{"compound": "GeSi₂N₄", "space_group": "#9", "system": "(001) biaxial strain, ε = -1.5%", "method": "HSE06@PBE", "calculated energy gap [eV]": 5.10}
{"compound": "51R-carborundum", "system": "[0001] axis strained by +1.5%, remaining dimensions unchanged", "measured": "unstrained SiC (hexagonal, c = 1.5117 nm, P63mc): band gap 2.86 eV (300 K)", "method": "r2SCANh", "calculated energy gap [eV]": 2.90}
{"compound": "ordered W₀.₅Mo₀.₅O₃", "space_group": "#11", "method": "HSE06@PBE", "calculated energy gap [eV]": 2.85}
{"compound": "Pb2SnTiO6", "space_group": "Pmm2", "system": "+0.8% biaxial strain in the (001) plane", "method": "DFT-PBE", "calculated energy gap [eV]": 1.84}
{"compound": "ScAlTa₂O₈", "space_group": "#44", "method": "LAK", "calculated energy gap [eV]": 3.43}
{"compound": "WIrO4", "space_group": "Cmmm", "system": "-2.4% uniaxial strain along [010]", "method": "optB88-vdW", "calculated energy gap [eV]": 0.00}
{"compound": "PbSiC₂", "space_group": "#156", "system": "(0001) biaxial strain, ε = -1%", "method": "DFT (LDA)", "calculated energy gap [eV]": 1.25}
{"compound": "TaNbN2", "space_group": "Cm", "system": "-3% biaxial strain in the (010) plane, other dimensions held", "method": "DFT-PBE", "calculated energy gap [eV]": 0.00}
{"compound": "ordered GaP₀.₆As₀.₄", "space_group": "#160", "measured": "GaP0.6As0.4 (alloy, F-43m): band gap 2.1 eV (300 K)", "method": "DFT-PBEsol", "calculated energy gap [eV]": 1.03}
{"compound": "Ti₅Pt₅Ge₃Si₂", "space_group": "#160", "system": "(0001) biaxial strain, ε_∥ = +2.4%, ε_⊥ = 0", "method": "DFT-PBEsol", "calculated energy gap [eV]": 0.75}
{"compound": "TaW₂Mo", "space_group": "#10", "method": "DFT-PBEsol", "calculated energy gap [eV]": 0.00}
{"compound": "LaHg2", "space_group": "P6/mmm", "system": "-2% biaxial strain in the (0001) plane", "method": "AM05", "calculated energy gap [eV]": 0.00}
{"compound": "MgPb₄S₃Se₂", "space_group": "#8", "system": "shear strain of +3% between the [001] and [010] directions", "method": "DFT-PBEsol", "calculated energy gap [eV]": 0.54}
{"compound": "GeBiSbS₄", "system": "sheet", "method": "HSE06@PBE", "calculated energy gap [eV]": 1.54}
{"compound": "SnSeTe", "system": "sheet, lattice parameters set to MoSeTe values", "method": "DFT-PBE", "calculated energy gap [eV]": 0.00}
{"compound": "Ta₃W₂N₅", "space_group": "#38", "system": "lattice parameters set to Ta₃Nb₂N₅ values", "method": "DFT-PBEsol", "calculated energy gap [eV]": 0.00}
{"compound": "Al2PAs", "space_group": "R3m", "system": "+1% biaxial strain in the (0001) plane, other dimensions held", "method": "PBE+D3", "calculated energy gap [eV]": 1.47}
{"compound": "ordered In₀.₅Al₀.₅Sb", "space_group": "#8", "system": "(010) biaxial strain, ε = +1.5%", "method": "HSE06@PBE", "calculated energy gap [eV]": 0.89}
{"compound": "Y₃Ti₃Al₂C₂", "space_group": "#99", "system": "(100) biaxial strain, ε_∥ = +4.5%, ε_⊥ = 0", "method": "DFT-PBE", "calculated energy gap [eV]": 0.00}
{"compound": "Mo₂S₂SeTe", "space_group": "#156", "method": "hybrid DFT (HSE06)", "calculated energy gap [eV]": 0.00}
{"compound": "ordered AlAs₀.₅Sb₀.₅", "space_group": "#31", "system": "lattice parameters set to Ga₂AsSb values", "method": "PBE0", "calculated energy gap [eV]": 2.18}
{"compound": "HfSn₃O₈", "space_group": "#21", "system": "(001) biaxial strain, ε = -1.5%", "method": "mBJ", "calculated energy gap [eV]": 4.47}
{"compound": "ordered Ge₀.₅Sn₂.₅N₄", "space_group": "#216", "system": "-3% [001] uniaxial strain", "method": "DFT (r2SCAN)", "calculated energy gap [eV]": 0.87}
{"compound": "In₄TeSe₂S", "space_group": "#156", "method": "PBE+D3(BJ)", "calculated energy gap [eV]": 0.15}
{"compound": "ordered Ge₀.₂₅Si₀.₇₅O₂", "space_group": "#65", "method": "DFT-PBE", "calculated energy gap [eV]": 3.73}
{"compound": "NaMgSb", "space_group": "#129", "method": "GW (G₀W₀@PBE)", "calculated energy gap [eV]": 1.71}
{"compound": "Ba₃Sn₂", "space_group": "#96", "system": "[001] axis strained by -1.5%, remaining dimensions unchanged", "method": "HSE06@PBE", "remark": "doubtful: the k-points may have missed a band edge, or a crossing of bands", "calculated energy gap [eV]": 0.88}
{"compound": "Cu2ScAlO4", "space_group": "C2/m", "system": "-0.5% uniaxial strain along [010]", "method": "mBJ", "calculated energy gap [eV]": 2.14}
{"compound": "MoSSe", "system": "sheet, ε_biax = +1% in plane", "method": "GLLB-SC", "calculated energy gap [eV]": 2.16}
{"compound": "LaFeSe₃", "space_group": "#160", "method": "DFT (r2SCAN)", "calculated energy gap [eV]": 0.15}
{"compound": "strontium hafnium oxide", "space_group": "#38", "system": "under 10 GPa pressure", "measured": "SrHfO3 (cubic perovskite, Pm-3m) at ambient pressure: band gap 6.1 eV", "method": "HSEsol", "calculated energy gap [eV]": 5.30}
{"compound": "HfSi₃O₈", "space_group": "#3", "system": "(001) biaxial strain, ε = +1.5%", "method": "HSE06@PBE", "calculated energy gap [eV]": 6.50}